Calculated properties

[r2SCAN+rVV10] KTlO in C2/m: volume = 22.7 Å3/atom; vs lab value: volume 23.41 Å³/atom (diffraction)
[revTPSS] NbGe2 in P6222: volume = 15.8 Å3/atom
[DFT-r2SCAN] ZrCu6Si2 in P-3m1: volume = 13.1 Å3/atom
[r2SCAN+rVV10] gittinsite (CaZrSi2O7): volume = 12.3 Å3/atom; vs lab value: volume 12.38 Å³/atom (diffraction)
[DFT-r2SCAN] Cr5Te4Se4 in C2/m, no. 12: volume = 22.9 Å3/atom
[r2SCAN+U] Ca4CoO6 in R-3c: volume = 12.1 Å3/atom
[DFT-r2SCAN] double perovskite Sr2ZnUO6: volume = 13.8 Å3/atom
[r2SCAN+rVV10] Cs2Zn3SnP4 in Cm, no. 8: volume = 24.9 Å3/atom
[DFT-HSE06] In2GeTe in I-42d: volume = 32.8 Å3/atom
[DFT-r2SCAN] ZrIn3 in I4/mmm, no. 139: volume = 22.3 Å3/atom
[r2SCAN+rVV10] Sc3InS6 in Fdd2, no. 43: volume = 21.4 Å3/atom
[HSE06+D3] Sn8Si(SCN)7NSF8 in Cm, no. 8: volume = 19.5 Å3/atom
[DFT-r2SCAN] Pr2Pd2Cd in P4/mbm, no. 127: volume = 24.1 Å3/atom
[r2SCAN+D4] As4Se2S3 in C2/c, no. 15: volume = 25.9 Å3/atom
[DFT-r2SCAN] Pt2Si3 in P63/mmc, no. 194: volume = 15.9 Å3/atom
[r2SCAN+rVV10] Cd2AuGaSe4 in I-42m, no. 121: volume = 26.2 Å3/atom
[DFT-r2SCAN] Zr4NiIr in I422, no. 97: volume = 19.2 Å3/atom
[r2SCAN+rVV10] Y3InO6 in Ibca, no. 73: volume = 14.4 Å3/atom
[HSE06+D3] AlSe in P63/mmc, no. 194: volume = 23.9 Å3/atom
[r2SCAN+D4] GeSi2As3 in C2/m: volume = 23.3 Å3/atom
[DFT-r2SCAN] Sc5Cu2 in I4/mmm, no. 139: volume = 20.6 Å3/atom
[DFT-r2SCAN] ErNiAl2 in Cmcm, no. 63: volume = 17.2 Å3/atom
[DFT-r2SCAN] Sr2Ti3Nb4O18 in P21/c, no. 14: volume = 12.3 Å3/atom
[r2SCAN+rVV10] GaGeS3 in P-31m, no. 162: volume = 20.6 Å3/atom